compound, symmetry, lab value, functional, volume [Å³ per atom]
ZnAg3Ba3, Cmcm, -, DFT (r2SCAN), 31.9
Sc2TiO5, Cmc21, -, DFT (r2SCAN), 12.5
sodium zinc antimonide, P4/nmm, volume = 24.61 Å³/atom (diffraction), DFT (r2SCAN), 24.2
IrO2, Pa-3, IrO2 (P42/mnm): volume = 10.68 Å³/atom (diffraction), DFT (r2SCAN), 9.7
cubic lead(II) titanate, -, "PbTiO3 (P4mm): volume = 12.66 Å³/atom (90 K, diffraction)", DFT (r2SCAN), 12.2
AlFe3Zr2, P6_3/mmc, -, DFT (r2SCAN), 15.3
Sc2CaTe4, C2/m, -, r2SCAN+rVV10, 31.2
SnZrTe4, Cmc2_1, -, HSE06+D3, 29.1
Bi3LiO6, R3, -, r2SCANh, 14.1
InNi6Ta, P4/mmm, -, DFT (r2SCAN), 12.3
CuPt7, Fm-3m, volume = 14.77 Å³/atom (diffraction), DFT (r2SCAN), 14.9
CdAlAsSe, R3m, -, r2SCAN+rVV10, 25.1
ordered CuBSe0.5S1.5, C2, -, DFT (r2SCAN), 14.7
GaMgLiF6, P4_2nm, -, r2SCAN0, 10.3
dolomite calcium magnesium dicarbonate, -, "volume = 10.67 Å³/atom (297 K, diffraction)", DFT (r2SCAN), 10.6
cuprostibite (dicopper antimonide), -, volume = 16.28 Å³/atom (diffraction), r2SCAN+rVV10, 15.9